First-principles data

Formula & Symmetry & System & Theory & Remark & Result & experiment \\
\hline
Ba2NF & P-3m1 & +1.5% biaxial strain in the (0001) plane & PBE & - & average volume per atom 23.7 A^3/atom & - \\
Cd3MgS2Se2 & P3m1, trigonal & - & PBEsol & - & theoretical smallest valence-to-conduction band gap at the same k-point 0.853 eV & - \\
NbPb2LaO6 & Amm2, orthorhombic & under biaxial strain of -1.5% in the (001) plane & PBE & - & longest O–X distance (X = first-shell neighbor) 2.761 angstrom; out-of-plane strain normal to (001) 2.123 % & - \\
WMo & C2/m & +0.5% uniaxial strain along [010] & PET-OMAD-S (machine-learned potential) & - & E(ε) − E(0) 0.305 meV per atom; uniaxial normal stress (compression negative) 1.313 GPa & - \\
Hf2SrBaO6 & P4/mmm, tetragonal & - & r²SCAN & - & heat of formation -3.74 eV atom⁻¹ & - \\
Si3C5 & - & 2D form & PBEsol & doubtful & ionization energy 4.97 eV & - \\
La-123 (Cu3LaBa2O7) & - & under biaxial strain of -1.5% in the (001) plane & r²SCAN & - & mean biaxial stress (tension positive) -4.451 GPa & - \\
AgRbO & I4/mmm, tetragonal & - & MACE-MPA-0+D3(BJ) (machine-learned potential) & - & average volume per atom 24.5 A^3/atom & volume = 23.74 Å³/atom (diffraction) \\
Ni4Ta3B7 & Cmcm, orthorhombic & - & PBE & - & magnetization M 0.00 μB per atom & - \\
Al2Ga2NAs3 & R3m, rhombohedral & - & PBE+D3(BJ) & - & density of states N(E) averaged over approximately EF ± 0.2 eV 0.078 states/eV per atom & - \\
Si5Ge2Sn3 & R3m & at 1.5 GPa & LDA & - & average volume per atom 23.1 A^3/atom & - \\
In2ScBN4 & P3m1, trigonal & - & r²SCAN & - & density 5.396 g/cm³; ⟨dNN⟩ 1.919 angstrom; a 3.400 angstrom; unit cell dimension c 10.49 angstrom; average nearest-neighbor distance at the 4-coordinate In site 2.134 angstrom & - \\
InSc2Y2N5 & R3m, rhombohedral & under biaxial strain of -3% in the (11-20) plane & AM05 & doubtful & electron effective mass m* 0.31 m_0 & - \\
cubic ZrOS & - & - & PET-MAD-S 1.6 (machine-learned potential) & - & average volume per atom 15.6 A^3/atom & volume = 15.40 Å³/atom (diffraction) \\
AlV2Ti2N3 & P63mc, hexagonal & pressurized to 8 GPa & PET-OMAD-S (machine-learned potential) & - & average volume per atom 10.1 A^3/atom & - \\
RuScP & P-62m, hexagonal & - & r²SCAN & - & density of states N(E) averaged over approximately EF ± 0.2 eV 0.298 states/eV per atom & - \\
Hf2BiLiO6 & C2/m, monoclinic & - & PBE & - & shortest Hf–X distance (X in the first shell) 1.889 angstrom; longest Hf–X distance (X = first-shell neighbor) 2.098 angstrom & - \\
TiZr3O8 & Pmm2, orthorhombic & - & PBE+U+D3(BJ) & - & average volume per atom 11.0 A^3/atom & - \\
ZrHfS3Se & P3m1, trigonal & - & GLLB-SC & - & electron effective mass m* 0.57 m_0 & - \\
TaHfN2 & P-6m2, hexagonal & - & PBEsol & - & density of states N(E) averaged over approximately EF ± 0.2 eV 0.320 states/eV per atom; Fermi-surface average of vF 4.978 10⁵ m/s & - \\
BiPbMnBa & Imm2, orthorhombic & +3.6% uniaxial deformation along [001] & PBE & - & magnetization M 0.01 μB per atom & - \\
Ba2FeTaO6 & P4/mmm & at 12 GPa & PBEsol & - & ΔV/V0 -7.517 % & - \\
CoMgTe2 & P-4m2, tetragonal & - & r²SCAN & not the ground state; doubtful & DOS spin polarization near EF -18.14 %; maximum local spin moment 2.219 μB & - \\
TiZrSrBaO6 & Pmm2, orthorhombic & - & HSEsol & - & theoretical smallest valence-to-conduction band gap at the same k-point 4.330 eV & - \\
NbYO4 & P-4m2, tetragonal & - & PBEsol & - & a 3.548 angstrom; unit cell dimension c 5.337 angstrom; density 6.074 g/cm³; ⟨dNN⟩ 2.083 angstrom & NbYO4 (β-fergusonite, C2/c): density = 5.57 g/cm³ (calculated from cell) \\
L12 Ni3Cu & - & - & r²SCAN & - & maximum local spin moment 0.614 μB & - \\
GeSi3 & P3m1, trigonal & under biaxial strain of +3% in the (0001) plane & r²SCAN & - & average volume per atom 21.8 A^3/atom & - \\
Co8GeSi3 & Pm, monoclinic & - & r²SCAN & doubtful: it includes the strain energy of another functional's geometry & heat of formation -0.24 eV atom⁻¹ & - \\
MnLiGeO4 & P21/m, monoclinic & - & PBE+U & - & average volume per atom 10.8 A^3/atom & - \\
YHF2 & P4/mmm, tetragonal & - & HSEsol & - & theoretical smallest valence-to-conduction band gap at the same k-point 5.561 eV & - \\
GeSi2N4 & P21/m, monoclinic & -0.5% uniaxial deformation along [001] & PBE & - & theoretical smallest valence-to-conduction band gap at the same k-point 3.665 eV & - \\
Ni8GeSi3 & Pm, monoclinic & - & PBE & - & density of states N(E) averaged over approximately EF ± 0.4 eV 0.434 states/eV per atom & - \\